PET-OMATPES (a learned potential that was trained on r2SCAN), at its own relaxed structure and not DFT's run on PbCl2-type SnCl2 finished: ΔEf = -1.1 eV/atom [measured: formation enthalpy = -325.1 kJ/mol (298 K, tabulated standard enthalpy of formation)]